KNaCu₂Br₄ (I222, No. 23) by r2SCAN -> enthalpy of formation -1.2 eV/atom
InCu₂Ga₃O₆ (C2/m, No. 12) by LDA (remark: doubtful: it includes the strain energy of another functional's geometry) -> enthalpy of formation -1.6 eV/atom
Sc₂GeS (R3̄m, No. 166) by PET-MAD-S 1.6 (machine-learned potential) -> enthalpy of formation -1.5 eV/atom
BaZn₃Si (R3m, No. 160) by HSE06 -> enthalpy of formation 0.0 eV/atom
In₂GaAlO₆ (P6̄m2, No. 187) by AM05 (remark: doubtful: it includes the strain energy of another functional's geometry) -> enthalpy of formation -2.0 eV/atom
TaCu5 (P4/mmm) by LDA (remark: doubtful: it includes the strain energy of another functional's geometry) -> enthalpy of formation 0.1 eV/atom
YRbO₂ (R3̄m, No. 166) by HSE06 -> enthalpy of formation -2.6 eV/atom
MoIr₂ (Cmcm, No. 63) by PBEsol -> enthalpy of formation -0.3 eV/atom
BaCu₄P₂ (R3̄m, No. 166) by HSE06 -> enthalpy of formation -0.5 eV/atom
KSnAs (P3m1) by r2SCAN -> enthalpy of formation -0.5 eV/atom
Li₃VO₄ (C2/m, No. 12) by HSE06 -> enthalpy of formation -2.2 eV/atom
Hg₂B (P3̄m1, No. 164) by HSE06 -> enthalpy of formation 0.4 eV/atom
Zn₄SeTe₃ (Cmmm, No. 65) by r2SCAN -> enthalpy of formation -0.3 eV/atom
Ti₂MoGa₂ (C2/m, No. 12) by PET-MAD-S 1.6 (machine-learned potential) -> enthalpy of formation -0.3 eV/atom
CaRu₂P₂ (I4/mmm, No. 139) by LDA (remark: doubtful: it includes the strain energy of another functional's geometry) -> enthalpy of formation -1.0 eV/atom
Ga₂Al₃S₈ (C2/m, No. 12) by r2SCAN -> enthalpy of formation -1.0 eV/atom
Sr2InSi (Amm2) by HSE06 -> enthalpy of formation -0.5 eV/atom
ZrCdNAs (R3̄m, No. 166) by LDA (remark: doubtful: it includes the strain energy of another functional's geometry) -> enthalpy of formation -0.9 eV/atom
ZrInZn₂ (I4̄m2, No. 119) by HSE06 -> enthalpy of formation -0.1 eV/atom
Ge5Se4Te (Immm) by PBEsol -> enthalpy of formation -0.2 eV/atom
BeCd₃S₂Te₂ (Fmm2, No. 42) by PBEsol -> enthalpy of formation -0.5 eV/atom
InGa3Al2N6 (P3m1) by r2SCAN -> enthalpy of formation -0.8 eV/atom
W₃RuN₄ (P3m1, No. 156) by PET-OMat-S (machine-learned potential) -> enthalpy of formation -0.1 eV/atom
Mg₄Te₃S (Cm, No. 8) by PET-MAD-S 1.6 (machine-learned potential) -> enthalpy of formation -1.2 eV/atom
MgPt6Sn (P4/mmm) by MACE-MPA-0 (machine-learned potential) -> enthalpy of formation -0.5 eV/atom
Cu2CdGeSe3Te (Cm) by vdW-DF3-opt2 -> enthalpy of formation -0.2 eV/atom
CrB₂ (P6₃/mmc, No. 194) by PBEsol -> enthalpy of formation -0.5 eV/atom [experimental value: CrB2 (P6/mmm): formation enthalpy = -119.4 kJ/mol (298 K, solute-solvent drop calorimetry)]
ZrTi2CuO (I4/mcm) by HSE06 (remark: doubtful: it includes the strain energy of another functional's geometry) -> enthalpy of formation -1.1 eV/atom
AlZn₃GaSe₆ (R3m, No. 160) by r2SCAN+D3(BJ) -> enthalpy of formation -0.8 eV/atom
Ti4PtAg (P4/mmm) by LDA (remark: doubtful: it includes the strain energy of another functional's geometry) -> enthalpy of formation -0.4 eV/atom
TiAgNiAl (F4̄3m, No. 216) by MACE-MPA-0 (machine-learned potential) -> enthalpy of formation -0.3 eV/atom
La₂Pd₄Pt₃AuAg₂ (Pm, No. 6) by HSE06 -> enthalpy of formation -0.7 eV/atom